[r2SCAN+D3(BJ)] GeAsSe (No. 52), 2D slab, 1 layer: ionization energy = 5.9 eV
[HSE] hexagonal diamond Si (P63/mmc), (11-20) surface, 7.6 Å film, hydrogen-capped: ionization energy = 5.4 eV
[r2SCAN+D3(BJ)] TlGaSeTe (No. 160), 2D slab, 1 layer (remark: doubtful): ionization energy = 5.3 eV
[HSE06@PBE] (0001)-oriented hexagonal GeO2 surface, 5.8 Å film: ionization energy = 9.6 eV
[LDA] (11-20)-oriented MgCd2Te3 surface (No. 156), 4.7 Å film: ionization energy = 5.8 eV
[r2SCAN+D3(BJ)] (11-20)-oriented Al2PAs surface (No. 156), 7.9 Å film: ionization energy = 5.9 eV
[r2SCAN+rVV10] WSSe (Cm), sheet, 1 layer (remark: doubtful): ionization energy = 5.7 eV
[HSE06@PBE] (001)-oriented Y2HfO5 surface (No. 63), 5.4 Å film: ionization energy = 5.3 eV
[LDA] wurtzite CdS (P63mc), (10-10) surface, 14.3 Å film: ionization energy = 6.2 eV; vs measured: CdS (P63mc): ionisation energy = 7.26 eV (photoemission)
[HSE06@PBE] HgGeBr3Cl3, 2D slab (remark: doubtful): ionization energy = 7.8 eV
[GGA-PBE] MoW2S6 (No. 8), 2D slab, 2 layers: ionization energy = 5.3 eV
[r²SCAN] monoclinic HfO2 (P21/c), (001) surface, 7.9 Å film: ionization energy = 7.5 eV